Simulation summary

DFT-PBEsol predicts that an atomically thin sheet of boron nitride has an ionization potential of 5.89 eV.
HSE06@PBE predicts that an atomically thin sheet of In2SSe has a calculated smallest direct gap of 2.654 eV.
DFT (r2SCAN) predicts that P3Zn in R-3m has a volume of 17.2 Å³ per atom.
DFT-PBEsol predicts that Cd2MgSe4Zn in Amm2 has a transverse speed of sound in a polycrystal of 1.869 km/s and an elastic Debye temperature of 210.8 K.
DFT-PBEsol predicts that HfO8Ti2Zr in Pm (+0.75% uniaxial strain along [010]) has a longest distance from Ti to its first shell of neighbours of 1.985 Å and a mean transverse strain of -0.076 %.
Measurements on Li3Au (Fm-3m) find a volume of 15.64 Å³/atom (diffraction). PBE+D3 gives Li3Au in Fm-3m a volume of 14.1 Å³ per atom.
PW91 predicts that AgAlSSe in Cc has a hole mass (harmonic mean over directions) of 0.489 m_e.
DFT (r2SCAN) gives Ge2ZnH6 in I4/mmm a density of states at the Fermi level of 0.114 states/eV per atom.
SevenNet-l3i5 (machine-learned potential) gives O9Pb3Ti2Zr in P4mm (+2% biaxial strain in the (001) plane) (remark: doubtful: it relaxed to a cell whose proportions differ from the given one's by over 8%) an energy relative to the unstrained cell of 2.534 meV/atom and a mean in-plane stress, positive in tension of 1.376 GPa.
DFT-PBE gives Hf2O8TiZr in Cm (+1.5% uniaxial strain along [001]) a hole mass (harmonic mean over directions) of 2.868 m_e.
DFT-PBE gives CoCu3Pt3 in Imm2 a net magnetic moment of 0.31 μB per atom.
PET-OMat-S (machine-learned potential) predicts that Ba2O6TaTi in P4/mmm (+1.6% uniaxial strain along [001]) has a volume of 13.8 Å³ per atom.